Computed values

gallium aluminum antimonide Ga3AlSb4 [Amm2, no. 38] / MACE-MPA-0 (machine-learned potential) / volume 29.8 Å³/atom
Sb4BNAs4 [I-4] / SG4 / volume 21.2 Å³/atom
magnesium zinc nitride Mg2ZnN2 [I4/mmm, no. 139], -3.6% equibiaxial strain in (100) / SevenNet-l3i5+D3(BJ) (machine-learned potential) / volume 11.2 Å³/atom
TaAg2Al3 [P4mm] / EAM (force field) (remark: doubtful: it relaxed to a cell whose proportions differ from the given one's by over 8%) / volume 17.2 Å³/atom
BaSrCdSb2 [Cm] / SevenNet-0 (machine-learned potential) (remark: doubtful: it relaxed to a cell whose proportions differ from the given one's by over 8%) / volume 37.5 Å³/atom
Zr-Ti-Ag compound Zr3Ti2Ag [P4/mmm, no. 123] / DFT (r2SCAN) / volume 20.2 Å³/atom
2H-NbS2 [P63/mmc], +2.4% biaxial strain in the (0001) plane / BEEF-vdW / volume 21.7 Å³/atom
cesium zinc phosphide CsZnP [P6_3/mmc, no. 194] / DFT (r2SCAN) / volume 28.3 Å³/atom
Be1 Pb2 S1 Se2 [P-3m1, no. 164] / PET-OMAD-S (machine-learned potential) / volume 22.3 Å³/atom
zirconium selenide Zr2Se [P6_3/mmc, no. 194] / GFN1-xTB (tight binding) (remark: doubtful: it relaxed to a cell whose proportions differ from the given one's by over 8%) / volume 26.9 Å³/atom; vs observed: Zr2Se (Pnnm): volume = 19.91 Å³/atom (diffraction)
Al4 At4 Se1 Te3 [P1, no. 1] / r²SCAN+D3(BJ) / volume 37.0 Å³/atom
scheelite-type BaMoO4 / DFT-PBEsol / volume 16.4 Å³/atom; vs observed: volume = 16.67 Å³/atom (298 K, diffraction)
strontium copper oxide SrCu3O4 [Cmmm, no. 65] / DFT (r2SCAN) / volume 13.3 Å³/atom
As1 Ga3 In1 P3 [Cm, no. 8] / GFN1-xTB (tight binding) / volume 23.3 Å³/atom
LaEuPo2 [P4/mmm] / TM / volume 35.4 Å³/atom
Se4 Sn2 Te2 Ti1 [C2/m, no. 12], P = 3 GPa / rVV10 / volume 26.2 Å³/atom
calcium sulfide CaS3 [Aea2, no. 41] / DFT (r2SCAN) / volume 22.4 Å³/atom
indium gallium nitride InGaN2 [R-3m, no. 166], +0.8% equibiaxial strain in (10-10) / LAK / volume 11.4 Å³/atom
cesium sodium zinc phosphide CsNaZn2P2 [P-3m1, no. 164] / PET-OMat-S (machine-learned potential) / volume 24.6 Å³/atom
Al3 As1 P2 [I-4m2, no. 119], +0.5% equibiaxial strain in (110) / GFN1-xTB (tight binding) / volume 21.6 Å³/atom
alpha-Bi2Te3 / r²SCAN+D3(BJ) / volume 35.0 Å³/atom; vs observed: volume = 33.95 Å³/atom (diffraction)
ReVS3Te [P3m1] / r²SCAN+D3(BJ) / volume 19.7 Å³/atom
Ag1 Ga2 I1 S3 [Cm, no. 8] / MACE-MPA-0+D3(BJ) (machine-learned potential) / volume 24.4 Å³/atom
scandium aluminum nitride ScAlN2 [C2/m, no. 12] / DFT-PBEsol / volume 11.5 Å³/atom